Computed values

Q: What does HSE06+BSE give for MgBa2F6 (No. 139) (ε_biax = +1.5% in the (001) plane, all other strains zero)?
A: The n_BSE(589 nm) is 1.613.

Q: What does LDA give for AlNb2HfC4 (No. 47)?
A: The DOS within ~0.2 eV of E_F is 0.248 states/eV per atom.

Q: What does r²SCAN give for InLa2SrN (No. 123)?
A: The DOS within ~0.2 eV of E_F is 0.488 states/eV per atom, the direction-averaged Drude plasma frequency is 1.921 eV, the c-axis Drude plasma frequency is 1.903 eV, the directionally averaged resistivity–mean free path product is 40.09 10⁻¹⁶ Ω m², the ab-plane ρ × λ is 40.62 10⁻¹⁶ Ω m² and the c-axis resistivity–mean free path product is 39.09 10⁻¹⁶ Ω m².

Task: estimate the PBEsol result for Al2InP2Sb (No. 8) (under uniaxial strain of -1.2% in the [100] direction).
Answer: minimum optical phonon frequency ω_min at the Γ point (imaginary modes negative) 62.92 1/cm, mean phonon thermal conductivity κ_ph at a temperature of 300 K 18.31 W/mK and average κ_L at 300 K (isotopically pure) 18.43 W/mK

Task: estimate the r²SCAN result for Pt3Ta4 (No. 191) (in the Ta4Co3 lattice).
Answer: calculated energy gap 0.00 eV

Q: What does DSH give for RhKSSe (No. 160)?
A: The calculated smallest direct gap is 2.541 eV.

Q: What does N12 give for ZnPt4La (No. 216)?
A: The ΔH_f is -0.75 eV per atom.

Q: What does PBEsol give for CsVCl6 (C2/m) (remark: without LO-TO splitting)?
A: The maximum zone-center phonon frequency (no LO-TO splitting) is 343 1/cm.

Q: What does r²SCAN give for Sc3InN4 (C2/m)?
A: The theoretical density is 5.388 g/cm³, the average nearest-neighbor distance is 2.241 Å, the lattice parameter along the a axis is 10.64 Å, the lattice constant b is 3.226 Å, the lattice constant c is 5.570 Å and the lattice parameter β (conventional cell) is 99.77 degrees.

Task: estimate the r²SCAN+D3(BJ) result for MgCaO2 (R-3m).
Answer: minimum optical phonon frequency ω_min at the Γ point (imaginary modes negative) 218.4 1/cm, ε_∞ (isotropic average) 3.383, static refractive index n(0) averaged over directions 1.839 and linear birefringence (e-ray index minus o-ray index) -0.001

Task: estimate the r²SCAN result for Al2In3As4Sb (No. 160) (in the Ga3Al2As4Sb lattice) (remark: doubtful: the gap is so narrow that the bands may be crossed or inverted).
Answer: calculated energy gap 0.14 eV

Task: estimate the B3LYP result for Zn3Cd2MgSe6 (No. 156) (in the MgCd2Zn3S6 lattice).
Answer: calculated smallest direct gap 2.391 eV

Task: estimate the MACE-MPA-0 (machine-learned potential) result for Al3AuSc2 (No. 25).
Answer: bulk modulus B 88 GPa

Task: estimate the r²SCAN result for B4N2PAs (No. 160) (+2.4% [11-20] uniaxial strain, lateral dimensions fixed) (remark: without LO-TO splitting).
Answer: maximum zone-center phonon frequency (no LO-TO splitting) 1088 1/cm

Q: What does r²SCAN give for VHfAgO5 (No. 15) (remark: doubtful: it relaxed to a cell whose proportions differ from the given one's by over 8%)?
A: The electron band mass is 1.33 mₑ.

Task: estimate the r²SCAN result for HfSnO4 (Cmmm) (-2.25% biaxial strain in the (100) plane).
Answer: ε_zz (z normal to the (100) plane) 0.988 %

Q: What does PBEsol give for In3BN3P (No. 156)?
A: The volume per atom is 14.6 Å³ per atom.

Q: What does PBEsol give for TaScO4 (No. 12) (remark: doubtful)?
A: The m_h* (harmonic average over directions) is 6.941 mₑ.

Task: estimate the HSE06 result for D019 WCo3 (P63/mmc) (-2% uniaxial strain along [0001]) (remark: doubtful).
Answer: volume per atom 11.4 Å³ per atom
Measurements on unstrained WCo3 (P63/mmc) find a volume of 11.69 Å³/atom (diffraction).

Task: estimate the HSE06 result for Li2SrGeS2Se2 (No. 5).
Answer: ΔH_f -1.31 eV per atom

Task: estimate the PET-OMAD-S (machine-learned potential) result for AlIn3Sc2N6 (No. 65).
Answer: volume per atom 11.5 Å³ per atom

Q: What does r²SCAN give for GePb2C2Sn (No. 119)?
A: The ΔH_f is 0.96 eV per atom.

Q: What does r²SCAN give for Zn2Ag2Eu (No. 139) (remark: without LO-TO splitting)?
A: The maximum zone-center phonon frequency (no LO-TO splitting) is 193 1/cm.

Task: estimate the r²SCAN+rVV10 result for NiZrGe (No. 186).
Answer: volume per atom 15.7 Å³ per atom

Task: estimate the HSE06 result for WAlO4 (Cmmm) (-3% uniaxial strain along [001]).
Answer: calculated energy gap 0.00 eV

Task: estimate the HSE06 result for In3GaAlAs2Sb3 (Cm).
Answer: volume per atom 29.8 Å³ per atom

Q: What does r²SCAN+D3(BJ) give for VF2Cl2 (No. 13) (under 4.5 GPa)?
A: The largest single-site spin moment (m_max) is 0.905 μ_B.

Task: estimate the HSE06 result for BaCa3Pd (I4mm).
Answer: calculated energy gap 0.00 eV

Task: estimate the BEEF-vdW result for CdCu2SiS2Te2 (No. 5) (remark: without LO-TO splitting).
Answer: maximum zone-center phonon frequency (no LO-TO splitting) 443 1/cm

Task: estimate the r²SCAN+D3(BJ) result for AlPSe3 (No. 12) (remark: without LO-TO splitting).
Answer: maximum zone-center phonon frequency (no LO-TO splitting) 418 1/cm

Task: estimate the r²SCAN+SOC result for WAu (Cmme).
Answer: DOS within ~0.2 eV of E_F 0.516 states/eV per atom and Fermi velocity averaged over the Fermi surface 5.102 10⁵ m/s

Task: estimate the r²SCAN result for BaHBrCl (Pm) (at 1 GPa).
Answer: minimum optical phonon frequency ω_min at the Γ point (imaginary modes negative) 48.85 1/cm